Computed values

rigid-ion Morse (force field) gives rutile TiO2 [P42/mnm] (+2% uniaxial strain along [100]) an E$_{strained}$ − E$_{unstrained}$ of 3.315 meV per atom and a uniaxial stress σ (positive in tension) of 5.063 GPa.
DFT (PBEsol) gives NbZrO4 [P4/mmm] (+2.4% uniaxial strain along [110]) an a of 3.585 Å, a cell parameter along the c axis of 4.944 Å, a density of 6.487 g cm⁻³, a nearest-neighbor distance averaged over all atoms of 2.166 Å, a min. O–1NN distance of 2.160 Å and a maximum distance from O to its first-shell neighbors of 2.572 Å.
DFT-LDA gives FeC2N2Te2 [C2/m] a direction-averaged hole mass m$_{h}$ (harmonic mean) of 1.408 m₀, a Voigt–Reuss–Hill shear modulus of 18.93 GPa, an isotropic Young's modulus in the Voigt–Reuss–Hill (VRH) scheme of 48.02 GPa and a ν$_{VRH}$ of 0.268.
DFT (PBEsol) gives rhombohedral Ag$_{4}$LiF$_{5}$ (silver lithium fluoride) [R$\bar{3}$m, rhombohedral] a calculated electronic band gap of 0.00 eV.
DFT (PBEsol) predicts that hexagonal LiCaP (lithium calcium phosphide) [P$\bar{6}$2m, hexagonal] has a volume of 18.8 Å³ per atom.
DFT (PBE) gives tetragonal Ag$_{2}$AlGaS$_{4}$ (silver aluminum gallium sulfide) [I$\bar{4}$, tetragonal] a m$_{e}$* of 0.18 m₀.
HSE06@PBE gives tetragonal BiYO$_{2}$Te [I4mm, tetragonal] (+2.4% uniaxial strain along [100], other dimensions held) a calculated electronic band gap of 1.28 eV.
r2SCAN meta-GGA predicts that Y2ZnSe4 [Fd-3m] has a volume of 26.8 Å³ per atom.
LAK predicts that tetragonal Ge$_{2}$SeTe [P4/mmm, tetragonal] has a calculated electronic band gap of 0.00 eV.
DFT (PBEsol) predicts that cubic AlVO$_{3}$ (aluminum vanadium oxide) [Pm$\bar{3}$m, cubic] has an elastic stiffness constant C$_{44}$ of 93.33 GPa, a max. atomic spin moment m$_{s}$ of 2.124 Bohr magnetons, a ν$_{VRH}$ of 0.271, an isotropic aggregate V$_{P}$ of 8.896 km s⁻¹, an aggregate shear-wave velocity V$_{S}$ of 4.990 km s⁻¹ and an elastic-constant Debye temperature T$_{D}$ of 788.1 K.
vdW-DF gives hexagonal AgMnO$_{2}$ (silver manganese oxide) [P6$_{3}$/mmc, hexagonal] (remark: not the ground state) a density of states at the Fermi energy of 0.590 states/eV per atom, a spin polarisation of the electronic states near the Fermi level of 79.22 % and a max. atomic spin moment m$_{s}$ of 3.624 Bohr magnetons.
SevenNet-l3i5 (machine-learned potential) predicts that tetragonal AuBiO$_{2}$ (gold bismuth oxide) [P4mm, tetragonal] (remark: doubtful: it relaxed to a cell whose proportions differ from the given one's by over 8%) has an E$_{f}$ of -0.40 eV atom⁻¹.
MACE-MPA-0 (machine-learned potential) gives InGaAlAs3 [Cm] a Voigt–Reuss–Hill shear modulus of 26.53 GPa, an isotropic Young's modulus in the Voigt–Reuss–Hill (VRH) scheme of 69.66 GPa, a ν$_{VRH}$ of 0.313, an empirical-model Hv of 4.006 GPa, an isotropic aggregate V$_{P}$ of 4.530 km s⁻¹ and an aggregate shear-wave velocity V$_{S}$ of 2.364 km s⁻¹.
DFT (PBEsol) predicts that orthorhombic lithium iron nitride (Li$_{3}$FeN$_{2}$) [Ibam, orthorhombic] (-0.5% uniaxial strain along [010]) has a maximum distance from N to its first-shell neighbors of 2.133 Å and a mean strain normal to the load axis of 0.037 %.
DFT (PBE) gives orthorhombic PtSn$_{4}$ intermetallic [Ccce, orthorhombic] a volume of 25.4 Å³ per atom. As measured, PtSn4 (Ccce) has a volume of 23.39 Å³/atom (diffraction).
optB88-vdW predicts that an ultrathin sheet of Y$_{2}$OSe$_{2}$ (remark: doubtful: the gap is so narrow that the bands may be crossed or inverted) has a calculated E$_{g}$ (direct) of 0.179 eV.